formula & space group & case & experiment & method & cell volume per atom [Å3/atom] \\
\hline
MnFe2S4 & C2/m & - & - & SevenNet-0 (machine-learned potential) & 12.0 \\
CaH2 & Fm-3m & - & CaH2 (Pnma): volume 12.25 Å³/atom (150 K, diffraction) & r²SCAN & 13.3 \\
W2MoSi6 & Fmmm & - & - & PBEsol & 13.3 \\
RbTlCuAuI4 & C2 & -1% uniaxial strain along [100] & - & PET-OMat-S (machine-learned potential) & 42.8 \\